SnMgC₂O₆ (R-3), gallium-for-carbon substitution (Ga_C), on 1 of 14 sublattice sites
functional: r²SCAN+rVV10
net spin moment of the cell: 1 μB
largest spin moment on one atom: 0.057 μB

Cd3ZnTe4 (I-42m)
functional: PET-OMat-S (machine-learned potential)
shear modulus (Hill average): 14.96 GPa
Young's modulus (Hill average): 39.47 GPa
elastic constant C11: 48.33 GPa
elastic constant C12: 30.24 GPa
elastic constant C13: 30.31 GPa
elastic constant C33: 48.23 GPa

intermetallic TiTa₄W₅ (P4/mmm), (110) surface, 9.0 Å thin film
functional: EAM (force field)
surface energy: 2.13 J/m2

intermetallic Ta₂CuAl₅ (P4/mmm), neutral tantalum vacancy (V_Ta) (next to 12 Al), 32-atom cell, chemical potentials of the pure elements
functional: hybrid DFT (HSE06)
remark: doubtful: it includes the strain energy of another functional's geometry
formation energy: 1.07 eV

NbCr4Ga (F-43m), neutral Cr-on-Ga antisite, 24-atom cell
functional: MN15-L
density of states within about 0.4 eV of the Fermi level: 0.712 states/eV per atom
spin polarisation near the Fermi level: 13.81 %
net spin moment of the cell: 1.696 μB
largest spin moment on one atom: 3.289 μB

AlBaSiF (P4/nmm)
functional: SevenNet-l3i5 (machine-learned potential)
lowest optical phonon at the zone centre (negative if imaginary): 65.67 cm⁻¹

intermetallic Hf₄Ti₄Al₁₅Ga (P1), middle pair
functional: hybrid DFT (HSE06)
density of states within about 0.4 eV of the Fermi level: 0.248 states/eV per atom

hafnium zinc carbide Hf₂ZnC (R-3m), neutral carbon vacancy (V_C), 28-site supercell
functional: r²SCAN+SOC
density of states within about 0.4 eV of the Fermi level: 0.441 states/eV per atom

intermetallic BaSr₄Ca₈ (C2/m), (100) surface, 18.9 Å thin film
functional: HSEsol
work function: 2.72 eV

gadolinium cobalt aluminum germanide Gd₂CoAl₄Ge₂ (I4/mmm)
functional: DFT (r2SCAN)
net magnetic moment: 1.59 μB/atom

intermetallic Mg₁₀NiRh₇Bi₂ (I4/mmm), two dopants in close proximity
functional: r²SCAN-L
remark: doubtful: it includes the strain energy of another functional's geometry
interaction energy of the pair (negative for attraction): 0.031 eV

In₆Se₃S₂ (C2/m), neutral sulfur vacancy (V_S), 33-site supercell
functional: DFT-PBEsol
density of states within about 0.4 eV of the Fermi level: 0.250 states/eV per atom

delafossite InAgO₂ (R-3m)
functional: hybrid DFT (HSE06)
calculated widest gap near the Fermi level: 1.628 eV
calculated gap between filled and empty levels: 1.628 eV
experimental value: band gap 2.05 eV (3-layer polytype, powder, diffuse reflectance)

alpha-GeSe (Pnma), Sn substituting for Se, 1 in 16
functional: rVV10
substitution energy: 1.86 eV

vanadium ruthenium silicide V₅Ru₆Si (Cmmm), neutral vanadium vacancy (Vac_V) (next to 8 Ru), 36-site supercell
functional: HISS
density of states within about 0.4 eV of the Fermi level: 0.555 states/eV per atom

SrGeN₂ (P2₁/c), (001) surface, 5.2 Å thin film
functional: DFT-PBEsol
ionization energy: 3.40 eV

Rb4AlIn2GaAs4O2 (P1)
functional: DFT (r2SCAN)
mean electron effective mass: 0.19 m_e

MgC2 (P42/mnm)
functional: DFT (r2SCAN)
lattice constant a: 3.932 Å
lattice constant c: 4.921 Å
experimental value: a = 3.934, c = 5.021 Å (powder, diffraction)

Pd4Cu3Ga2 (P-3m1), (10-10) surface, 10.9 Å film
functional: hybrid DFT (HSE06)
work function: 4.46 eV

rubidium potassium iron selenide RbKFe₂Se₄ (C2), phosphorus-for-selenium substitution (P_Se) (5-fold site), on 1 of 16 sublattice sites
functional: B1WC
remark: doubtful
calculated widest gap near the Fermi level: 0.865 eV
calculated gap between filled and empty levels: 0.865 eV

Ga₇InTe₃Se₅ (P3m1), tin-for-gallium substitution (Sn_Ga) (site 3 of 7), on 1 of 21 sublattice sites
functional: r²SCAN+D3(BJ)-ATM
remark: doubtful
net spin moment of the cell: 0.309 μB
largest spin moment on one atom: 0.055 μB

intermetallic Hf₂FeCu (P4/mmm)
functional: DFT-PBEsol
remark: without LO-TO splitting
highest zone-center phonon frequency: 201 cm-1

intermetallic Ti₂Ni₂Sn (P4₂/mnm), (100) surface, 10.1 Å thin film
functional: DFT (r2SCAN)
density of states within about 0.2 eV of the Fermi level: 0.725 states/eV per atom

intermetallic AuCu₂Sn₄, film, in (0001) orientation,, ~9 Å thick, indexed on the ordered crystal's axes, outermost Sn replaced by Bi
functional: DFT (r2SCAN)
remark: doubtful
work function: 4.27 eV

ZrIr2In (I4/mmm), (100) surface, 6.4 Å film
functional: hybrid DFT (HSE06)
density of states within about 0.2 eV of the Fermi level: 0.646 states/eV per atom

scandium gallium nitride Sc₃GaN₄ (C2/m), (010) surface, 4.7 Å thin film
functional: DFT-PBEsol
surface energy: 2.85 J/m2

calcium zinc antimonide CaZn₂Sb₂ (Amm2), silicon-for-antimony substitution (Si_Sb) (8-fold site), on 1 of 12 sublattice sites
functional: hybrid DFT (HSE06)
remark: doubtful: it includes the strain energy of another functional's geometry
substitution energy: 1.33 eV

InB₂P₂As (P3m1), germanium-for-arsenic substitution (Ge_As), on 1 of 4 sublattice sites
functional: hybrid DFT (HSE06)
density of states within about 0.4 eV of the Fermi level: 0.072 states/eV per atom

barium lanthanum copper oxide BaLaCuO₄ (I4mm), cadmium-for-copper substitution (Cd_Cu), on 1 of 5 sublattice sites
functional: vdW-DF3-opt2
remark: doubtful: the average over energy may be far from the value at the Fermi level itself, and can even change the other way
density of states within about 0.4 eV of the Fermi level: 0.285 states/eV per atom

CaRuIrSi2 (I-4m2)
functional: PET-OMat-S (machine-learned potential)
elastic constant C44: 69.29 GPa
Poisson's ratio (Hill average): 0.255
longitudinal speed of sound in a polycrystal: 5.470 km/s
transverse speed of sound in a polycrystal: 3.136 km/s
elastic Debye temperature: 403.1 K

scandium copper tin sulfide ScCuSnS₃ (Cmc2₁), (110) surface, 3.6 Å thin film
functional: hybrid DFT (HSE06)
surface energy: 0.39 J/m2

Pt₅S₄Se₆ (P3m1), neutral lithium in an interstitial position (Liᵢ), 60-site supercell
functional: r²SCAN+D3(BJ)
largest shift of a host atom: 0.228 Å